Calculated properties

PBE gives ThCr2Si2-type SrCo2P2 (I4/mmm) a net spin moment of 0.14 μB/atom.
PBE gives trigonal praseodymium(III) oxide(0001) surface (No. 164) (5.9 Å slab) a largest local magnetic moment (spin contribution) of 2.078 Bohr magnetons.
r2SCAN predicts that tetragonal SrCaPCl(110) surface (No. 123) (12.1 Å slab) has an ionization energy of 3.49 eV.
PBE+D3(BJ) gives a nanosheet of monoclinic WMo2S4Se2 (No. 8) (1 monolayer) a direction-averaged hole mass m_h (harmonic mean) of 0.555 m0.
vdW-DF-C09 gives Cd substituting for In (site 4 of 6) in In3As2Sb (Cm) (8.33% Cd) a calculated gap between the highest occupied and lowest unoccupied levels of 0.000 eV.
In the lab, Mg (P63/mmc) shows a volume of 23.24 Å³/atom (diffraction). r2SCAN+D3(BJ) predicts that body-centered cubic magnesium has an average volume per atom of 22.0 Å³ per atom.
When bulk Ag2O (Pn-3m) is measured, the band gap is 1.2 eV. BLYP predicts that cubic silver(I) oxide(111) surface (5.4 Å slab) has a calculated minimum direct energy gap of 0.779 eV.
MACE-MPA-0 (machine-learned potential) gives cubic Ta4Si3C (No. 221) a Hill-averaged shear modulus G_H of 101.0 GPa, an isotropic Young's modulus in the Voigt–Reuss–Hill (VRH) scheme of 257.3 GPa, a highest phonon frequency at q = 0 for the cell used in the calculation of 361.1 cm-1, a ν_VRH of 0.274, an aggregate compressional wave velocity V_P of 5.315 km s⁻¹ and an isotropic aggregate V_S of 2.967 km s⁻¹.
PET-MAD-S 1.6+D3(BJ) (machine-learned potential) predicts that Ca2ScVO6 (I4/m) has an average volume per atom of 11.3 Å³ per atom.
PBE predicts that Mg5Al2 (C2/m) has an electronic density of states near the Fermi level (within about 0.4 eV) of 0.384 states/eV per atom.
MACE-MPA-0+D3(BJ) (machine-learned potential) predicts that neutral antisite Sb on the Bi sublattice (site 1 of 3) in a sheet of Bi3SbTe6 (relative to the pure elements, supercell of 20 atoms) has a formation energy of 0.29 eV.
vdW-DF-C09 gives Ta substituting for Zr in SiZrO4 (I-4m2) (under -3.6% of biaxial strain in the (001) plane (on the ordered crystal's own axes), 1 in 5) (remark: doubtful: it includes the strain energy of another functional's geometry) an energy of substitution of 3.03 eV.